DFT results

CuTl3I4 (I-43m) was studied in r²SCAN, where its electronic permittivity equals 6.27.
Within r²SCAN, Ga3Ca4Si5 (P-6m2) is found to have a density of 3.35 g/cm³, an energy above competing phases of 26 meV/atom, a cohesive energy of 3.83 eV/atom and a states at Fermi level of 0.28 per eV per atom.
LiNbO3-type SnMgO3 was studied in HSE06, where its calculated least direct gap equals 4.26 eV.
ordered LiBr0.75Cl0.25 (R-3m) was studied in HSE06, where its calculated band gap equals 6.3 eV.
LiRb2Cl3 (P4/nmm) was studied in r²SCAN+rVV10, where its formation energy equals -2.2 eV per atom.
Within r²SCAN+rVV10, TlTh2La2Sb3 (P4/mmm) is found to have a formation energy of -1.1 eV per atom.
Al2RhOs (Fm-3m) was studied in r²SCAN, where its phonon-limited resistivity at 300 K equals 3 μΩ cm.
ClO3F (R3m) was studied in the Bethe-Salpeter equation for an X-ray absorption spectrum (on r²SCAN's bands), where its cross-section at the first peak of the O K edge by the Bethe-Salpeter equation equals 2.650 Mb.
TaBa2SbO6 (R3) was studied in r²SCAN, where its magnetic moment equals 0.0 μB per atom.
Within r²SCAN+rVV10, NiTiK2H6 (P-3m1) is found to have a largest atomic moment of 1.16 μB, a magnetisation of 0.00 T and a lead of parallel spins over the best other order of -123.4 meV per magnetic atom.
Within r²SCAN with independent particles and HSE06's gap, Zn6Ge3Se5S7 (Cm) is found to have an electronic permittivity by independent particles of 5.91, a Abbe number of 12.7, a spread of the onset of absorption between polarisations of 0.05 eV, a limiting solar efficiency of a film 500 nm thick of 3.0 % and an absorption coefficient at 589 nm of 0.00 per μm.
AuRb (I41/amd) was studied in r²SCAN, where its ratio of the second-greatest to the greatest of the three principal plasma energies equals 1.
RhNaH3 (Cmcm) was studied in r²SCAN, where its density equals 4.67 g/cm³, its energy above competing phases equals 80 meV/atom, its cohesive energy equals 2.96 eV/atom and its states at Fermi level equals 0.14 per eV per atom.
Pd2ThSi2(112) surface (I4/mmm) was studied in PBEsol, where its surface energy equals 1.6 J/m².
Within HSE06 with spin-orbit coupling, Bi3KO4I2 (Cm) is found to have a Rashba coefficient of the valence edge in HSE06 of 0.28 eV Å, an overall share of the conduction edge's spins on one axis in HSE06 of 56 %, an excess of the least direct gap over the band gap with spin-orbit coupling in HSE06 of 0.03 eV, an overall share of the valence edge's spins on one axis in HSE06 of 95 % and a valley splitting of the valence edge in HSE06 of 0.000 meV.
Sn2ClF3 (Cmcm) was studied in HSE06, where its calculated band gap equals 3.7 eV.
1T-TiTe2 (P-3m1) was studied in r²SCAN+rVV10, where its volume equals 27 Å³ per atom. When it is measured, the volume is 26.76 Å³/atom (diffraction).
BiNaCs4Se (R3m) was studied in HSE06, where its volume equals 48 Å³ per atom.
Within r²SCAN, Ba2CaP2 (Ibam) is found to have a formation energy of -1.3 eV per atom.
Within r²SCAN+rVV10, Na2SnBi (P4/mmm) is found to have a formation energy of -0.3 eV per atom.
Bi7Nd3 (Cmmm) was studied in r²SCAN+rVV10, where its formation energy equals -0.7 eV per atom.
InPd3H (Pm-3m) was studied in PBEsol, where its phonon-limited resistivity at 300 K equals 14 μΩ cm.
Within r²SCAN, α-Cu2BaS2 is found to have a volume of 19 Å³ per atom. Measurements on it find a volume of 19.67 Å³/atom (diffraction).
In2PdY (Cmcm) was studied in r²SCAN, where its volume equals 22 Å³ per atom.